Calculated properties

crystal & space group & case & lab value & method & result \\
\hline
GaB2AsSb2 & Cm & - & - & HSE06@PBE & calculated widest gap near the Fermi level 0.955 eV; calculated gap between filled and empty levels 0.955 eV \\
ordered Hf1.5Zr1.5N2O3 & Cm & carbon-on-nitrogen substitution (site 4 of 4), 1 in 8 & - & HSE06@PBE & calculated widest gap near the Fermi level 2.500 eV; calculated gap between filled and empty levels 0.882 eV; net spin moment of the cell 1 μB; largest spin moment on one atom 0.172 μB \\
GaInScN3 & P3m1 & silicon-on-gallium substitution, 1 in 4 & - & DFT-PBE & calculated widest gap near the Fermi level 1.183 eV; calculated gap between filled and empty levels 0.000 eV \\
GaAlO3 & P-1 & - & GaAlO3 (alloy, R-3c): band gap = 6.45 eV (film, XPS energy-loss onset) & HSE06@PBE & calculated widest gap near the Fermi level 5.166 eV; calculated gap between filled and empty levels 5.166 eV \\